Q: What does SevenNet-l3i5 (machine-learned potential) give for rhombohedral Al2GaInO6 [R3]?
A: The energy of formation is -2.3 eV/atom.

Task: estimate the HSEsol result for monoclinic Mn2SeTe [Cm] (under biaxial strain of +2% in the (010) plane).
Answer: computed band gap 2.2 eV
Experimentally, Mn2SeTe (alloy, P63mc) has a band gap of 2.7 eV (film, UV-visible optical transmission).

Task: estimate the PET-OMat-S (machine-learned potential) result for trigonal AlGaIn4N6 [P3m1].
Answer: energy of formation -0.2 eV/atom

Task: estimate the HSEsol result for orthorhombic Hf2O8TiZr [Pmm2].
Answer: computed band gap 4.2 eV

Task: estimate the LAK result for orthorhombic BiO6Sn2Ta [Pmm2] (remark: doubtful).
Answer: hole mass (harmonic mean over directions) 0.709 m_e

Q: What does DFT (PBEsol) give for monoclinic CaLa2O6Ti [P21/c] (under uniaxial strain of +1.5% in the [010] direction)?
A: The lattice constant a is 5.603 Å, the lattice constant b is 5.941 Å, the lattice constant c is 9.817 Å, the density is 5.718 g/cm³, the mean distance to the nearest neighbour is 2.082 Å and the shortest distance from La to its first shell of neighbours is 2.357 Å.

Task: estimate the HSE06@PBE result for monoclinic Cd2HgS2Se [Cm].
Answer: computed band gap 1.3 eV

Q: What does AM05 give for α-quartz GeO2 [P3221] (at 3 GPa)?
A: The volume is 13 Å³/atom.
In experiments on GeO2 (P3121) at ambient pressure, the volume is 13.54 Å³/atom (298 K, diffraction).

Task: estimate the EAM (force field) result for rhombohedral Al2Cu3Pt3 [R-3m].
Answer: volume 13 Å³/atom

Q: What does SevenNet-l3i5 (machine-learned potential) give for trigonal C4Mo3Si2Ta3 [P-3m1]?
A: The elastic constant C44 is 102.5 GPa.

Q: What does SevenNet-l3i5 (machine-learned potential) give for Mg5Zn2S7 [Immm]?
A: The volume is 18 Å³/atom.

Q: What does DFT (r2SCAN) give for ErYInCd [F-43m]?
A: The computed band gap is 0.0 eV.

Task: estimate the DFT (PBE) result for monoclinic NbO5Ta [C2/m].
Answer: volume 14 Å³/atom

Q: What does DFT (PBEsol) give for hexagonal C4LuRu6Y [P6/mmm]?
A: The computed band gap is 0.0 eV.

Task: estimate the PET-OMat-S+D3(BJ) (machine-learned potential) result for tetragonal CuH3K [I4/mcm] (under uniaxial strain of +2.4% in the [110] direction).
Answer: energy relative to the unstrained cell 0.486 meV/atom and uniaxial stress, positive in tension 0.558 GPa

Q: What does DFT (r2SCAN) give for orthorhombic Ba3O9SnTi2 [Cmmm] (under uniaxial strain of -2.4% in the [100] direction) (remark: doubtful)?
A: The mean electron mass is 1.48 m_e.

Task: estimate the PET-OMAD-S (machine-learned potential) result for Hg3Zn3S5Te [P3m1].
Answer: bulk modulus 60 GPa

Task: estimate the r2SCAN+rVV10 result for monoclinic CGe3 [Cm] (remark: doubtful: it includes the strain energy of another functional's geometry).
Answer: energy of formation 0.5 eV/atom

Q: What does DFT (PBE) give for alpha-PbO2-type O2Sn [Pbcn]?
A: The energy of formation is -1.6 eV/atom.
When O2Sn (tetragonal, P42/mnm) is measured, the formation enthalpy is -577.63 kJ/mol (298 K).

Q: What does LAK give for InS2Tl-III (under biaxial strain of -1% in the (11-20) plane)?
A: The computed band gap is 0.7 eV.
When unstrained InS2Tl (monoclinic layered, C2/c) is measured, the band gap is 2.23 eV (300 K, optical measurements).

Q: What does DFT (PBEsol) give for Cs2AgYCl6 [Fm-3m]?
A: The volume is 29 Å³/atom.

Q: What does DFT (LDA) give for monoclinic AlB3N3P [Cm] (under uniaxial strain of -1% in the [001] direction)?
A: The lattice constant a is 19.83 Å, the lattice constant b is 2.674 Å, the lattice constant c is 5.125 Å, the density is 3.316 g/cm³, the mean distance to the nearest neighbour is 1.623 Å and the shortest distance from N to its first shell of neighbours is 1.483 Å.

Task: estimate the r2SCAN+D3(BJ) result for cubic Al3InN4 [P-43m].
Answer: volume 11 Å³/atom

Task: estimate the PET-OMat-S (machine-learned potential) result for monoclinic O4PtW [P2/c] (remark: without LO-TO splitting).
Answer: top optical phonon 692 cm-1